Within DFT (r2SCAN), Ga3PdSm (space group I-4m2, tetragonal) is found to have a volume of 19.2 Å³ per atom.
bcc Ni was studied in DFT-PBE (remark: doubtful: the cell is unstable against strain in DFT), where its elastic constant C11 equals 143.5 GPa, its elastic constant C12 equals 219.9 GPa and its elastic constant C44 equals 156.7 GPa.
Zr3HfO8 (space group Pmm2, orthorhombic) (+2.4% equibiaxial strain in (100)) was studied in DFT-PBEsol, where its hole mass (harmonic mean over directions) equals 1.226 m_e, its energy relative to the unstrained cell equals 10.31 meV/atom and its mean in-plane stress, positive in tension equals 6.135 GPa.
Within PET-OMat-S (machine-learned potential), Ni2CoRuSi8 (space group Cm, monoclinic) (remark: without LO-TO splitting) is found to have a highest zone-center phonon of 372 cm⁻¹.
Within MACE-MPA-0 (machine-learned potential), AlZnScO4 (space group R3m, rhombohedral) is found to have a volume of 11.1 Å³ per atom.
In experiments on unstrained Ge2As2Te5 (trigonal, P-3m1), a = 4.084, c = 17.01 Å and the density is 6.3 g/cm³ (X-ray density). Ge2As2Te5 (space group P-3m1, trigonal) (-1.2% equibiaxial strain in (0001)) was studied in rVV10, where its lattice constant a equals 4.176 Å, its lattice constant c equals 17.12 Å, its density equals 5.991 g/cm³, its mean distance to the nearest neighbour equals 2.946 Å, its shortest distance from As to its first shell of neighbours equals 2.878 Å and its longest distance from As to its first shell of neighbours equals 3.080 Å.
In4Se3S (space group Cm, monoclinic) was studied in r2SCAN+rVV10 (remark: doubtful: it includes the strain energy of another functional's geometry), where its formation energy equals -0.67 eV per atom.
Al6Ru4EuBa (space group P6/mmm, hexagonal) was studied in MACE-MPA-0 (machine-learned potential) (remark: doubtful: it relaxed to a cell whose proportions differ from the given one's by over 8%), where its lowest optical phonon at the zone centre (negative if imaginary) equals -89.98 cm⁻¹.
Within rigid-ion Morse (force field), SnZnO3 (space group R3c, rhombohedral) is found to have a volume of 11.0 Å³ per atom.
Within DFT-PBE, Co6MoTa (space group P4/mmm, tetragonal) (+3% equibiaxial strain in (001)) is found to have a lattice constant a of 3.717 Å, a lattice constant c of 7.020 Å, a density of 10.79 g/cm³, a mean distance to the nearest neighbour of 2.539 Å, a shortest distance from Ta to its first shell of neighbours of 2.592 Å and a longest distance from Ta to its first shell of neighbours of 2.629 Å.
Within DFT (LDA), Fe3MoLi4P4 (space group Amm2, orthorhombic) is found to have a magnetic moment of 0.19 μB per atom.
In2AgAu6Pd (space group P3m1, trigonal) (at p = 4 GPa) was studied in DFT-PBE, where its volume equals 19.9 Å³ per atom.
Within DFT (r2SCAN), SnSi5Ge6 (space group P3m1, trigonal) (under biaxial strain of +3% in the (0001) plane, other dimensions fixed) is found to have a mean distance to the nearest neighbour of 2.454 Å, a shortest distance from Sn to its first shell of neighbours of 2.582 Å and a longest distance from Sn to its first shell of neighbours of 2.667 Å.
Within DFT-PBE, Ti2CO2 (space group I-4m2, tetragonal) (at p = 2 GPa) is found to have a volume of 13.0 Å³ per atom.
Within EAM (force field), L10 CuAu (remark: doubtful: it relaxed to a cell whose proportions differ from the given one's by over 8%) is found to have an energy relative to the P-6m2 structure of -20.65 meV/atom.
NiLa2SiS6 (space group P4/mmm, tetragonal) was studied in WC, where its calculated band gap equals 0.00 eV.
Within DFT (r2SCAN), B5P3As2 (space group R3m, rhombohedral) (+2% equibiaxial strain in (0001)) is found to have a volume of 12.9 Å³ per atom.
TiPdTe4 (space group P2/m) was studied in rVV10, where its volume equals 27.8 Å³ per atom.
Within DFT-PBE, ZnCdSSe (space group P3m1, trigonal) (+1% equibiaxial strain in (0001)) is found to have an energy relative to the unstrained cell of 1.247 meV/atom and a mean in-plane stress, positive in tension of 0.903 GPa.
In the lab, unstrained BaSe3 (P-421m) shows a volume of 28.15 Å³/atom (diffraction). BaSe3 (space group P-421m, tetragonal) (+2.25% equibiaxial strain in (001)) was studied in WC, where its volume equals 27.9 Å³ per atom.
NbSi2C3 (space group P3m1, trigonal) was studied in DFT (r2SCAN), where its volume equals 11.7 Å³ per atom.
Within BLYP, Ge2Ga2Te5 (space group P-3m1, trigonal) (-1.2% equibiaxial strain in (0001)) (remark: doubtful: the k-mesh, or the interpolation on it, may be too coarse) is found to have a density of states within about 0.2 eV of the Fermi level of 0.388 states/eV per atom.
Experimentally, TiO2 (Pbca) has a volume of 10.72 Å³/atom (diffraction). Within PET-OMAD-S+D3(BJ) (machine-learned potential), brookite TiO2 is found to have a volume of 10.5 Å³ per atom.
L21 TiMnCo2 was studied in DFT-PBE, where its magnetic moment equals 1.23 μB per atom.